Simulation summary

In10SbP3As6 (P1) (+1.5% shear strain between [001] and [100]) was studied in SevenNet-l3i5 (machine-learned potential), where its strain energy equals 0.576 meV atom⁻¹ and its τ equals 0.420 GPa. Within DFT (PBEsol), trigonal TaCrN2 (P3m1) (spins antiparallel between neighbouring (10-10) planes) is found to have a net magnetic moment μ of 0.00 μB per atom. tetragonal Co3Ni3PdZn (P4mm) (under biaxial strain of -1.5% in the (110) plane) was studied in DFT-LDA, where its DOS within ~0.2 eV of E_F equals 1.231 states/eV per atom, its spin polarization near the Fermi level equals -71.80 % and its highest spin moment of any atom equals 1.668 μ_B. Within DFT (PBEsol), rhombohedral LiCd5O3F5 (R3m) (under biaxial strain of +0.5% in the (0001) plane) is found to have an average electron effective mass of 0.25 m_0. rhombohedral Al4NPAs2 (R3m) was studied in DFT (PBEsol), where its Hill shear modulus equals 30.92 GPa, its E_Hill equals 82.99 GPa, its elastic constant C11 equals 120.0 GPa, its elastic constant C12 equals 78.69 GPa, its elastic constant C13 equals 51.58 GPa and its elastic constant C33 equals 188.0 GPa. A sheet of InSe (indium monoselenide) (+1.6% in-plane uniaxial strain perpendicular to the shortest lattice vector, other dimensions fixed) was studied in HSE06@PBE, where its computed VBM–CBM gap equals 1.84 eV. Within hybrid DFT (HSE06), trigonal Hg5Zn3S7Se (P3m1) (under biaxial strain of -1.5% in the (11-20) plane) (remark: doubtful: the step to a band edge, which was taken from another method's bands, may not hold here) is found to have a computed direct band gap of 0.420 eV. ScVSi2 (Pmma) (at 2.5 GPa) was studied in PW91, where its DOS within ~0.2 eV of E_F equals 0.877 states/eV per atom. tetragonal ordered W0.75Mo0.25O3 (I4mm) (6 GPa) was studied in DFT (r2SCAN) (remark: doubtful), where its average electron effective mass equals 0.26 m_0. hexagonal Ta4MnS8 (P63/mmc) (+2.4% biaxial strain parallel to (0001), zero out-of-plane strain) was studied in DFT (PBE), where its net magnetic moment μ equals 0.33 μB per atom. PdCoSi4 (P4/mmm) was studied in SevenNet-l3i5 (machine-learned potential) (remark: doubtful: it relaxed to a cell whose proportions differ from the given one's by over 8%), where its Hill shear modulus equals 30.61 GPa, its E_Hill equals 85.92 GPa, its elastic constant C11 equals 187.9 GPa, its elastic constant C12 equals 119.1 GPa, its elastic constant C13 equals 133.9 GPa and its elastic constant C33 equals 187.6 GPa. Within AM05, tetragonal Li4AsH (I41/a) (uniaxial [001] strain of -2.25%) is found to have an orientationally averaged effective hole mass (harmonic average) of 1.025 m_0, a strain energy of 1.689 meV atom⁻¹ and a uniaxial stress σ (positive in tension) of -1.350 GPa. tetragonal RuFeIn2 (P4/mmm) (6 GPa) was studied in DFT (r2SCAN), where its DOS within ~0.2 eV of E_F equals 0.816 states/eV per atom, its mean carrier speed at the Fermi energy equals 3.102 10⁵ m/s, its spin polarization near the Fermi level equals -53.69 % and its highest spin moment of any atom equals 2.618 μ_B. Within DFT (PBEsol), a sheet of ordered Hf0.75Zr0.25Se2 (+6% uniaxial strain along the shortest lattice vector) is found to have an orientationally averaged effective hole mass (harmonic average) of 0.174 m_0. PtNi3Ge4 (R3) was studied in MACE-MPA-0 (machine-learned potential), where its lowest zone-center optical phonon frequency (negative if imaginary) equals 60.58 cm⁻¹. A sheet of ReSSe was studied in DFT (r2SCAN), where its DOS within ~0.2 eV of E_F equals 1.102 states/eV per atom. Within GFN1-xTB (tight binding), CaF2-type nickel disilicide is found to have a Hill shear modulus of 6.76 GPa, an E_Hill of 19.83 GPa, an elastic constant C11 of 98.09 GPa, an elastic constant C12 of 97.03 GPa and an elastic constant C44 of 20.07 GPa. Within PET-OMat-S (machine-learned potential), a sheet of ordered GaSe0.75S0.25 (in-plane ε_xx = ε_yy = -0.5%) is found to have a strain energy of 0.436 meV atom⁻¹ and an average in-plane stress (tensile positive) of -0.457 N/m. In experiments on Pd2Si (P-62m) at ambient pressure, the volume is 13.94 Å³/atom (diffraction). hexagonal Pd2Si (palladium silicide) (P63/mmc) (6 GPa) was studied in DFT (PBE), where its cell volume per atom equals 14.0 A^3/atom. Within optB88-vdW, orthorhombic Nb2Ti6Si7Ge (Pmmm) (2 GPa) is found to have a cell volume per atom of 15.2 A^3/atom. Within PET-OMat-S (machine-learned potential), BaLa3As3S (P-6m2) is found to have a ΔE_f of -1.43 eV per atom. Within DFT (PBE), monoclinic SnSi3C2Ge2 (Cm) (remark: doubtful: it includes the strain energy of another functional's geometry) is found to have a ΔE_f of 0.32 eV per atom. When unstrained FeB (Pnma) is measured, the volume is 8.23 Å³/atom (300 K, diffraction). orthorhombic FeB (iron monoboride) (Pnma) (uniaxial [001] strain of +1%) was studied in DFT (PBEsol), where its cell volume per atom equals 7.8 A^3/atom. TiMoNb3Ru5 (Pm) (+2% uniaxial strain along [100]) was studied in DFT (PBE), where its cell volume per atom equals 15.6 A^3/atom. Within DFT (PBEsol), orthorhombic HfZr2TiO8 (C222) (-3% biaxial strain parallel to (001), zero out-of-plane strain) is found to have an average electron effective mass of 0.72 m_0. InGa2AlO6 (R3) (-3% uniaxial strain along [11-20]) was studied in DFT (PBEsol) (remark: doubtful), where its orientationally averaged effective hole mass (harmonic average) equals 1.469 m_0. ZrTaAlC (P-6m2) was studied in DFT-LDA, where its DOS within ~0.4 eV of E_F equals 0.334 states/eV per atom. Within DFT (PBEsol), hexagonal LiNa2CuTe2 (P-6m2) (remark: without LO-TO splitting) is found to have a top zone-centre optical mode of 435 cm⁻¹. Within PET-OMat-S (machine-learned potential), tetragonal BaSrW2O6 (P4/mmm) is found to have a bulk modulus B of 151 GPa. rhombohedral InAlPSb (R3m) was studied in MACE-MPA-0+D3(BJ) (machine-learned potential), where its lowest zone-center optical phonon frequency (negative if imaginary) equals 49.19 cm⁻¹. Cd6S3Se2Te (P4/mmm) (at 2 GPa) was studied in PBE+D3(BJ) (remark: doubtful), where its DOS within ~0.4 eV of E_F equals 0.148 states/eV per atom. Within DFT (PBE), cubic Ca2OsH6 (Fm-3m) (under biaxial strain of +1% in the (110) plane) (remark: without LO-TO splitting) is found to have a top zone-centre optical mode of 1917 cm⁻¹.